niobium vanadium oxide NbV3O10 in P1, No. 1 by HSE (remark: doubtful: it relaxed to a cell whose proportions differ from the given one's by over 8%) → V/N 13.3 Å3/atom
HfTi4C2N3 in C2/m, No. 12 by PET-OMAD-S (machine-learned potential) → V/N 10.0 Å3/atom
YAg2In in Fm-3m by PET-OMat-S (machine-learned potential) → V/N 21.4 Å3/atom [observed: volume 20.66 Å³/atom (diffraction)]
Sr2SI2 in C2/m by r2SCAN+D3(BJ) → V/N 36.9 Å3/atom
intermetallic Sc3Pt2In in P4/mmm, No. 123 by r²SCAN → V/N 19.4 Å3/atom
intermetallic Sr4Ca3Au2 in C2/m, No. 12 by r²SCAN → V/N 39.9 Å3/atom
Ba3LiZn2Cd3Ga6 in C2, No. 5 by GGA-PBEsol → V/N 23.0 Å3/atom
Cd3Hg2SeTe4 in R3m, No. 160 by Stillinger-Weber (force field) → V/N 32.6 Å3/atom
intermetallic Sc4MoAl3 in Fmmm, No. 69 by PET-OMAD-S (machine-learned potential) → V/N 18.6 Å3/atom
Sr2AcYO4I2 in Amm2, No. 38 by HSE → V/N 24.6 Å3/atom
ordered SrAs2.5P0.5 in Cm, No. 8 by GGA-PBEsol → V/N 23.9 Å3/atom
intermetallic Co4CuPt3Ni6 in P1, No. 1 by EAM (force field) → V/N 11.5 Å3/atom
strontium tin oxide SrSnO2 in Pmmn, No. 59 by GGA-PBEsol → V/N 20.4 Å3/atom
HfNbWC3 in P3m1 by PET-MAD-S 1.6 (machine-learned potential) → V/N 11.3 Å3/atom
Hf2NbCN2 in I4mm, No. 107 by r²SCAN → V/N 11.6 Å3/atom
Mg2Rh2Si in P4/mbm by GGA-PBEsol → V/N 15.8 Å3/atom